We ran PET-OMAD-S (machine-learned potential) on Ag1 Ba1 Na1 S4 Sn1 (space group I-4) and found that its formation energy is -0.99 eV atom⁻¹.

We ran HSE12 on Cu3 Nb1 Ta1 W1 (space group Pm) and found that its computed bandgap energy is 0.00 eV.

We ran revTPSS on Al3 Ni1 Ru2 (space group P-3m1) (at 2.5 GPa) and found that its computed bandgap energy is 0.00 eV.

When Ba1 Cu2 Sr1 (space group P4/mmm) (constrained to the BaSrZn₂ lattice) is calculated with r²SCAN, the electronic density of states near the Fermi level (within about 0.2 eV) is 0.842 states/eV per atom, the average Fermi velocity is 4.386 10⁵ m/s, the direction-averaged Drude plasma frequency is 4.181 eV, the bare in-plane plasma frequency ω_p,ab is 4.099 eV, the ħω_p,c is 4.340 eV and the direction-averaged ρλ is 15.30 10⁻¹⁶ Ω m².

When Cu1 Mo1 Pt2 (space group Pmmm) is calculated with PET-OMat-S (machine-learned potential), the lowest zone-center optical phonon frequency (negative if imaginary) is 94.34 cm^-1.

When Si4 Ti1 W1 (space group F222) is calculated with r²SCAN, the volume is 13.7 Å³/atom.

We ran r²SCAN on La2NiZn (space group Amm2) (at 1.5 GPa) (remark: without LO-TO splitting) and found that its highest Γ-point phonon frequency is 178 cm^-1.

We ran r²SCAN on N1 O1 P1 (space group Cc) and found that its lowest zone-center optical phonon frequency (negative if imaginary) is 224.2 cm^-1, its lattice thermal conductivity (κ_xx + κ_yy + κ_zz)/3 at 300 K is 52.51 W/m·K and its lattice thermal conductivity (κ_xx + κ_yy + κ_zz)/3 at 300 K with one isotope per element is 52.57 W/m·K.

We ran v2-sregTM on Mo2 S3 Te3 Zr1 (space group P3m1) (constrained to the Hf₂ZrS₃Te₃ lattice) and found that its electronic density of states near the Fermi level (within about 0.2 eV) is 0.437 states/eV per atom, its spin polarization ratio near the Fermi energy is 51.67 % and its maximum spin magnetic moment on a single atom is 2.011 Bohr magnetons.

We ran r²SCAN on ZrWCoSi2 (space group I-4m2) (+3% biaxial strain in the (110) plane, other dimensions held) (remark: without LO-TO splitting) and found that its highest Γ-point phonon frequency is 439 cm^-1.

When C4 Hf3 Nb1 (space group Pmmm) is calculated with PET-OMAD-S (machine-learned potential) (remark: without LO-TO splitting), the highest Γ-point phonon frequency is 668 cm^-1.

We ran r2SCAN+D3(BJ) on Br1 I1 (space group Cmcm) and found that its computed bandgap energy is 1.64 eV.

When As4 Nb1 Ta1 (space group Cm) (+1.5% [001] uniaxial strain) is calculated with GAM, the lowest zone-center optical phonon frequency (negative if imaginary) is 112.3 cm^-1.

When Ge3 Si1 Ti1 W1 (space group Amm2) is calculated with PET-OMat-S (machine-learned potential), the Voigt–Reuss–Hill shear modulus is 91.98 GPa, the aggregate Young's modulus Y (VRH) is 225.6 GPa, the Hill-averaged Poisson ratio is 0.227, the v_L (polycrystal) is 5.488 km s⁻¹, the transverse acoustic velocity v_T in polycrystalline form is 3.263 km s⁻¹ and the Θ_D (elastic) is 433.2 K.

When In1 Mo3 (space group Cmmm) (constrained to the Nb₃In lattice) is calculated with HSEsol+SOC, the computed bandgap energy is 0.00 eV.

When LiCuAl2Se4 (space group I-4) is calculated with DFT-LDA, the static ε_r is 8.6.

We ran GGA-PBEsol on CdZn3O4 (space group R3m) (-2.4% biaxial strain in the (11-20) plane) and found that its lowest zone-center optical phonon frequency (negative if imaginary) is 33.94 cm^-1.

We ran HISS on Ce1 Ga6 Ir2 La1 (space group Amm2) (ε_biax = +2% in the (001) plane, all other strains zero) and found that its electronic density of states near the Fermi level (within about 0.2 eV) is 0.524 states/eV per atom, its E_strain is 8.847 meV atom⁻¹ and its average in-plane stress (tensile positive) is 3.486 GPa.

We ran HSE on PbAlBHfSe6 (space group R3) and found that its harmonic mean of the directional hole effective masses is 0.632 mₑ.

We ran r²SCAN on wurtzite InN (space group P6₃mc) and found that its cell parameter a is 3.548 Å, its c-axis lattice parameter is 5.722 Å, its ρ_calc is 6.861 g/cm^3, its average nearest-neighbor distance ⟨d_NN⟩ is 2.161 Å, its minimum first-shell coordination distance d_min of N is 2.161 Å and its maximum first-shell bond length around nitrogen is 2.171 Å. Measurements on it find a = 3.545, c = 5.703 Å (wurtzite, 298 K) and a density of 6.88 g/cm³ (hexagonal, 298 K).

When Pd1 Pt3 (space group Cmmm) is calculated with HISS+SOC, the computed bandgap energy is 0.00 eV.

When Al2 As1 S3 Sc2 (space group Imm2) is calculated with PET-OMAD-S (machine-learned potential), the volume is 17.8 Å³/atom.

When WSeTe (space group C2/m) (-1% biaxial strain in the (100) plane) is calculated with optPBE-vdW, the electronic density of states near the Fermi level (within about 0.2 eV) is 0.276 states/eV per atom, the E_strain is 3.040 meV atom⁻¹ and the average in-plane stress (tensile positive) is -1.850 GPa.

When Ir1 Rh3 (space group Pm-3m) is calculated with GGA-PBEsol, the formation energy is -0.01 eV atom⁻¹.

When As1 Cu4 (space group I4/m) (+2.4% axial strain along [110] at fixed cross-section) is calculated with SOGGA11, the electronic density of states near the Fermi level (within about 0.2 eV) is 0.337 states/eV per atom, the E_strain is 2.581 meV atom⁻¹ and the applied uniaxial stress (σ > 0 for tension) is 3.614 GPa.

When SnZnS2 (space group R-3m) is calculated with GGA-PBEsol, the computed bandgap energy is 0.00 eV.

When Be3 Cd2 S7 Zn2 (space group R3m) is calculated with HSE, the computed bandgap energy is 2.84 eV.

When Ca4 Cu1 O6 Zn1 (space group C2/m) is calculated with PBEsol+SOC, the maximum spin magnetic moment on a single atom is 0.479 Bohr magnetons and the magnitude of the largest atomic orbital magnetic moment is 0.020 Bohr magnetons.

When As1 Mg1 Zr3 (space group Pm-3m) is calculated with HSE, the volume is 25.1 Å³/atom.

When Co3N (space group P6322) is calculated with HISS (remark: doubtful: the cell isn't fully relaxed), the electronic density of states near the Fermi level (within about 0.2 eV) is 0.262 states/eV per atom, the spin polarization ratio near the Fermi energy is -35.08 % and the maximum spin magnetic moment on a single atom is 2.180 Bohr magnetons.

When Ni2 O4 Si1 (space group Fd-3m) (ε_biax = +3% in the (111) plane, all other strains zero) is calculated with r²SCAN (remark: without LO-TO splitting), the highest Γ-point phonon frequency is 781 cm^-1. Experimentally, unstrained Ni2 O4 Si1 (Fd-3m) has a highest zone-centre phonon of 848 cm⁻¹ (Raman).

We ran MACE-MPA-0 (machine-learned potential) on Sr3CaGe4 (space group Cm) and found that its compression modulus is 40 GPa.